First-principles data

Compound  Symmetry  Method  Result  expt.
L12 ScGa3  -  DFT-r2SCAN  EPC constant λ 0.57; relative contribution of the three lowest phonon branches to λ 31 %; critical temperature for superconductivity 2.3 K; Tc (anisotropic) 2.3 K; McMillan superconducting critical temperature 2.6 K; Tc (Allen-Dynes) 2.7 K  electron–phonon coupling constant 0.45 (by McMillan's formula, inverted McMillan formula from Tc and the Debye temperature), superconducting temperature 2.1 K (give or take 0.2, by magnetisation, heat capacity and resistivity, on a single crystal)
fcc cobalt  -  DFT-PBEsol  spin-resolved e-ph coupling parameter λ (minority spin) 0.80; λtr (minority spin) 0.94  -
Zr2SnC MAX phase  P63/mmc  DFT-r2SCAN  EPC constant λ 0.35; relative contribution of the three lowest phonon branches to λ 25 %; critical temperature for superconductivity 0.13 K; Tc (anisotropic) 0.21 K; McMillan superconducting critical temperature 0.15 K; Tc (Allen-Dynes) 0.15 K  -
Hf2NbC3  P-3m1  DFT-r2SCAN  EPC constant λ 0.54; relative contribution of the three lowest phonon branches to λ 24 %; critical temperature for superconductivity 3.1 K; Tc (anisotropic) 3.2 K; McMillan superconducting critical temperature 3.8 K; Tc (Allen-Dynes) 3.8 K  -
Co3Al9Si  P63/mmc, No. 194  DFT-r2SCAN  EPC constant λ 0.21; relative contribution of the three lowest phonon branches to λ 10 %; critical temperature for superconductivity 0.00 K; Tc (anisotropic) 0.00 K; γ (with electron-phonon mass enhancement) 8.6 mJ/(K² mol of formula units); density of states at the Fermi level for both spins 0.23 per eV per atom  -
LaRh2Zn4  P42/mnm  DFT-r2SCAN  EPC constant λ 0.39; relative contribution of the three lowest phonon branches to λ 25 %; critical temperature for superconductivity 0.13 K; Tc (anisotropic) 0.14 K; McMillan superconducting critical temperature 0.16 K; Tc (Allen-Dynes) 0.16 K  -
NiGaSn  F-43m, No. 216  DFT-r2SCAN  EPC constant λ 0.34; relative contribution of the three lowest phonon branches to λ 42 %; critical temperature for superconductivity 0.00 K; Tc (anisotropic) 0.00 K; γ (with electron-phonon mass enhancement) 3.0 mJ/(K² mol of formula units); density of states at the Fermi level for both spins 0.31 per eV per atom  -
HfCo2Si2  I4/mmm, No. 139  PBEsol+SOC  EPC constant λ 0.22; relative contribution of the three lowest phonon branches to λ 38 %; critical temperature for superconductivity 0.00 K; Tc (anisotropic) 0.00 K; γ (with electron-phonon mass enhancement) 6.3 mJ/(K² mol of formula units); density of states at the Fermi level for both spins 0.44 per eV per atom  -